Calculated properties

Cs2ReCl6 [Fm-3m]
functional: r2SCAN+rVV10
modulus of rigidity (G): 9 GPa
elastic modulus (E): 22 GPa

TeSO4 [#9]
functional: r2SCAN+rVV10
formation energy from the elements: -1.1 eV atom⁻¹

Hf8ON2(1 1 1) surface [#12]
functional: DFT (r2SCAN)
WF: 3.3 eV

AcN (actinium nitride) [#186]
functional: hybrid DFT (HSE06)
calculated direct gap E_g^dir: 1.51 eV

Ba3Sr4O7 [#71]
functional: r2SCAN, from the elastic constants
compressional wave speed in the polycrystal: 5.13 km/s
v_t (polycrystal): 2.90 km/s
elastic Debye temperature: 360 K

Heusler Ni2HfAl(2 1 1) surface, non-spin-polarized
functional: DFT (r2SCAN)
WF: 3.9 eV

Zr2Al3 [Fdd2]
functional: DFT (r2SCAN)
formation energy from the elements: -0.6 eV atom⁻¹
lab value: formation enthalpy = -298 kJ/mol (orthorhombic Al3Zr2 type (oF40), 298 K, solution calorimetry in liquid Al)

Mn3Pd7(3 0 -1) surface [#12]
functional: r2SCAN+rVV10
WF: 4.7 eV

Ba2ZnGe2O7 [#113]
functional: DFT (r2SCAN)
formation energy from the elements: -2.4 eV atom⁻¹

Ba4FeTaO8 [Cmmm]
functional: r2SCAN+U
remark: without scattering by spins
a-axis lattice thermal conductivity κ_lat at 300 K (r2SCAN+U, phonon BTE): 4.96 W m⁻¹ K⁻¹
r2SCAN+U phonon thermal conductivity in the b direction at 300 K from the Boltzmann transport equation: 3.54 W m⁻¹ K⁻¹
κ_L along c at 300 K (r2SCAN+U, phonon BTE): 4.71 W m⁻¹ K⁻¹
largest principal value of the r2SCAN+U BTE lattice thermal conductivity tensor at 300 K: 4.96 W m⁻¹ K⁻¹
r2SCAN+U BTE mean phonon thermal conductivity at 300 K neglecting phonon-isotope scattering: 4.42 W m⁻¹ K⁻¹

Ba2Sn3O8 [#12]
functional: DFT (r2SCAN)
modulus of rigidity (G): 37 GPa
elastic modulus (E): 100 GPa

In2WO6 [#136]
functional: hybrid DFT (HSE06)
calculated bandgap: 3.1 eV

Mg2CdO3 [#164]
functional: Boltzmann equation in r2SCAN
relative coherence contribution to the lattice thermal conductivity at 300 K (BTE, r2SCAN): 3.72 %
ratio of maximum to minimum directional lattice thermal conductivity at 300 K from the Boltzmann transport equation with the r2SCAN functional: 1.46
minimum principal component of κ_ph(300 K) from the BTE at the r²SCAN level: 7.99 W m⁻¹ K⁻¹
average relative linewidth ⟨Γ/ω⟩ at 300 K from the r2SCAN phonon Boltzmann equation: 1.88 %
orientation-averaged phonon thermal conductivity at 300 K from r²SCAN Boltzmann transport calculations: 10.44 W m⁻¹ K⁻¹

Na2PtS2 [#36]
functional: HSE06+D3
calculated direct gap E_g^dir: 2.86 eV
calculated density: 5.44 g cm⁻³
formation energy with respect to competing phases: -30 meV/atom

Ca3Ga2N4 [#142]
functional: hybrid DFT (HSE06)
formation energy from the elements: -0.7 eV atom⁻¹

MgZn3Te4 [I-42m]
functional: an optimally tuned hybrid (PBE-based)
tuned percentage of short-range HF exchange: 36.1 %
spread of the Wannier function used for tuning: 3.32 Å²

ErSi (erbium monosilicide) [#63]
functional: Meep, on r2SCAN
wire grid polariser extinction ratio (ER) at 365 nm: 32.8 dB
TM transmittance of the wire grid at 365 nm: 65 %

LiScSi2O6 pyroxene [#15]
functional: DFT (r2SCAN)
formation energy from the elements: -3.2 eV atom⁻¹

Pa3Ru7P4 [#12]
functional: DFT (r2SCAN)
magnetic moment per atom: 0.0 μB/atom

Zr8C4N3 [#12]
functional: DFT (r2SCAN)
modulus of rigidity (G): 154 GPa
elastic modulus (E): 374 GPa

HfZrN2 [P4/mmm]
functional: DFT (r2SCAN)
modulus of rigidity (G): 162 GPa
elastic modulus (E): 406 GPa

SrAu2O4 [#88]
functional: hybrid DFT (HSE06)
calculated direct gap E_g^dir: 3.34 eV
calculated density: 9.22 g cm⁻³
formation energy with respect to competing phases: -174 meV/atom

Y2CoSi2 [#12]
functional: DFT (r2SCAN)
calculated density: 5.15 g cm⁻³
formation energy with respect to competing phases: 19 meV/atom
E_coh: 5.23 eV atom⁻¹
electronic density of states at the Fermi level N(E_F): 0.53 per eV per atom

ZrGa [#141]
functional: isotropic Eliashberg theory in r2SCAN
T_c from the isotropic Eliashberg equations using r2SCAN with any SOC correction applied: 0.0 K

Bi2(SO4)3 (bismuth sulfate) [#15]
functional: hybrid DFT (HSE06)
remark: without LO-TO splitting
highest optical phonon frequency at Γ: 1236 cm-1

NbMo3 [Immm]
functional: r2SCAN, from the Fermi surface
direction-averaged plasma frequency: 7.46 eV

La4Ti2SnO12 [#148]
functional: DD-RSH-CAM with spin-orbit coupling
calculated bandgap: 6.3 eV

PbCu2O2 [#15]
functional: the study of doping limits (r2SCAN, against HSE06's band edges)
E_pin(p-type) − E_VBM: -0.38 eV
n-type doping limit below the CBM: -0.16 eV

ordered Mg0.5Zn0.5S [#115]
functional: DFT (r2SCAN)
formation energy from the elements: -1.3 eV atom⁻¹

Pb2Pa2O7 [#65]
functional: hybrid DFT (HSE06)
formation energy from the elements: -2.8 eV atom⁻¹

Sr4Cu2O7 [P21/c]
functional: phonons at Γ and the response to a field (r2SCAN+U)
low-frequency dielectric constant used as input to AMSET: 14.0
effective polar phonon energy: 42 meV

LiLa2SbO6 [#14]
functional: hybrid DFT (HSE06)
calculated bandgap: 6.1 eV